Computed values

hcp Cu by r²SCAN → volume 11.4 Å³/atom; vs experiment: Cu (Fm-3m): volume 11.49 Å³/atom (180 K, diffraction)
β-Si3N4, +1.6% biaxial (11-20) strain at constant perpendicular cell length by PBEsol → lowest optical phonon at the zone centre (negative if imaginary) 176.0 cm⁻¹, mean electronic relative permittivity 4.370; vs experiment: unstrained Si3N4 (P63/m): electronic permittivity 4
Fe2SiP (Pmc21, #26), NM calculation by PBE → lattice constant a 2.867 Å, lattice constant b 5.945 Å, lattice constant c 5.325 Å, density 6.247 g/cm³, mean distance to the nearest neighbour 2.263 Å
CrVO4-type FePO4, ferromagnetic configuration by LDA → volume 10.1 Å³/atom; vs experiment: FePO4 (P3121): volume 13.62 Å³/atom (173 K, diffraction)
SrCN2 (R-3m, #166), using the CaCN2 cell parameters by PBE → mean electron effective mass 0.57 m_e
AlMn (Pm-3m) by SCAN (remark: not the ground state) → largest spin moment on one atom 2.732 μB; vs experiment: AlMn (τ, P4/mmm): ordered moment 1.94 μB (for Mn)
GeSiN2O (P21), -0.75% biaxial strain in the (100) plane by PBE → longest distance from Ge to its first shell of neighbours 1.849 Å, strain normal to the (100) plane 0.448 %
Y2O2Se (P-3m1, #164), under uniaxial strain of +1% in the [0001] direction by PBEsol → mean electron effective mass 0.61 m_e